formula	symmetry	system	method	remark	result	lab value
orthorhombic Ga5Ir2Ba	No. 71	-	DFT-PBEsol	-	E_form -0.50 eV atom⁻¹	-
tetragonal HfCo2Ge2	No. 139	-	PBEsol+DMFT	-	largest persistent d-electron local moment in the paramagnet 0.192 μB; maximum short-time (τ = 0) d-shell moment 1.383 μB; quasiparticle mass enhancement 1/Z 1.322	-
trigonal WMnPbO6	No. 149	-	MACE-MPA-0 (machine-learned potential)	-	GH 38.47 GPa; E_Hill 101.2 GPa; C11 204.3 GPa; C12 92.77 GPa; C13 55.54 GPa; C33 91.28 GPa	-
hexagonal SnHgSeTe	No. 186	at 1.5 GPa	DFT-HSE06	-	E_onset (α = 10 μm⁻¹) 1.588 eV; 589 nm reflectivity 37.37 %; refractive index n (λ = 589 nm) 3.718; 589 nm extinction coefficient 1.219; refractive index n (λ = 193 nm) 1.391; 193 nm extinction coefficient 2.180	-
triclinic C3S8	No. 2	at 3 GPa	HISS	-	calculated energy band gap 2.19 eV	-
trigonal CrMo2S2Se4	No. 156	-	r2SCAN+rVV10	not the ground state; doubtful; without LO-TO splitting	maximum zone-center phonon frequency (no LO-TO splitting) 466 cm^-1	-
Mn3S2Te	P63mc	-	GAM	-	total magnetic moment per atom 2.50 μB per atom	-
tetragonal Sc2Na2As2O	No. 139	+1.2% uniaxial strain along [001]	DFT-PBEsol	-	V/N 19.8 A^3/atom	-
cubic Sn3Np	No. 221	+3% biaxial strain in the (001) plane	DFT-PBEsol	-	average DOS within approximately ±0.4 eV of the Fermi level 1.699 states/eV per atom; highest spin magnetic moment among all atomic sites 3.845 μB; ΔE vs. the undeformed cell 13.42 meV atom⁻¹; average in-plane stress (tensile positive) 2.751 GPa	unstrained Sn3Np (AuCu3 type, Pm-3m): ordered moment = 0.3 μB (for Np, Mössbauer resonance)
orthorhombic NiPdFe	No. 38	-	DFT-PBEsol	-	V/N 12.3 A^3/atom	-
MnSO4	Cmcm	+3% shear strain between [010] and [100]	MACE-MPA-0 (machine-learned potential)	-	ΔE vs. the undeformed cell 0.857 meV atom⁻¹; τ 0.710 GPa	-
tetragonal Cu4Ni	No. 84	-	DFT-r2SCAN	-	average DOS within approximately ±0.4 eV of the Fermi level 0.468 states/eV per atom	-
ZrTaW2C4	C2/m	-	DFT-r2SCAN	-	calculated energy band gap 0.00 eV	-
cubic Zn4NbCr	No. 216	-	PBEsol+SOC	-	calculated energy band gap 0.00 eV	-
trigonal Na2TeF6	No. 162	P-31m order with 33% unlike pairs	SOGGA	doubtful: it includes the strain energy of another functional's geometry	energy relative to the P312 ordering 361.2 meV atom⁻¹	-
orthorhombic Cd5ZnHg6Se4Te8	No. 42	+1.2% shear strain between [100] and [010]	PET-OMAD-S+D3(BJ) (machine-learned potential)	-	ΔE vs. the undeformed cell 0.101 meV atom⁻¹; τ 0.085 GPa	-
Ti2FeIr2CuGa2	P-4m2	-	BEEF-vdW	-	V/N 14.1 A^3/atom	-
MgLa2Li3Al4	P-4m2	-	DFT-HSE06	-	average DOS within approximately ±0.2 eV of the Fermi level 0.585 states/eV per atom	-
hexagonal In2BiScO6	No. 187	on the lattice of YBiIn2O6	DFT-PBEsol	-	electron effective mass 0.48 m_e	-
tetragonal ZnNiMn2C	No. 123	-	PET-OMat-S (machine-learned potential)	-	V/N 11.1 A^3/atom	-
hexagonal ZnLaGe	No. 194	-	optB86b-vdW	-	V/N 23.0 A^3/atom	-
triclinic C8H24N6NiO4	No. 2	-	mBEEF	-	highest spin magnetic moment among all atomic sites 1.572 μB	-
Fe5B2Si	I4/mcm	+1.6% uniaxial strain along [100]	DFT-PBEsol	-	total magnetic moment per atom 0.97 μB per atom	unstrained Fe5B2Si (tetragonal Cr5B3 type, I4/mcm): saturation moment per atom = 1.133 μB (ceramic, 5 K, SQUID magnetometry)
trigonal ZrSi3CGe3	No. 156	-	GFN1-xTB (tight binding)	-	C33 172.0 GPa; C44 15.24 GPa; polycrystalline Poisson's ratio ν (Hill average) 0.351; speed of sound (longitudinal, polycrystalline) 5.601 km s⁻¹; polycrystalline transverse sound velocity 2.680 km s⁻¹; Debye temperature ΘD from the average sound velocity 325.8 K	-
RbTe	Pbam	+2.4% uniaxial strain along [100]	DFT-PBEsol	-	lowest zone-center optical phonon frequency (negative if imaginary) 17.61 cm^-1	-
rhombohedral Sn3Y5N8	No. 166	-	DFT-r2SCAN	-	average DOS within approximately ±0.4 eV of the Fermi level 0.427 states/eV per atom	-
Nb2MnFeIr2Al2	P-4m2	-	DFT-PBEsol	-	V/N 13.9 A^3/atom	-
tetragonal Al4NiMoRu2	No. 99	-	DFT-PBEsol	without LO-TO splitting	maximum zone-center phonon frequency (no LO-TO splitting) 363 cm^-1	-
tetragonal AgLiB2S4	No. 82	+2.25% shear strain between [110] and [001]	DFT-r2SCAN	doubtful	harmonic mean of the directional hole effective masses 1.076 m_e	-
tetragonal Hf2Mn2CSi2	No. 139	spins ferromagnetic	AM05	-	total magnetic moment per atom 0.21 μB per atom	-
orthorhombic Ni3B2	No. 74	-	PET-OMat-S (machine-learned potential)	-	lowest zone-center optical phonon frequency (negative if imaginary) 102.4 cm^-1	-
Pd3Pt2Fe3	R-3m	-	DFT-r2SCAN	not the ground state	V/N 14.3 A^3/atom	-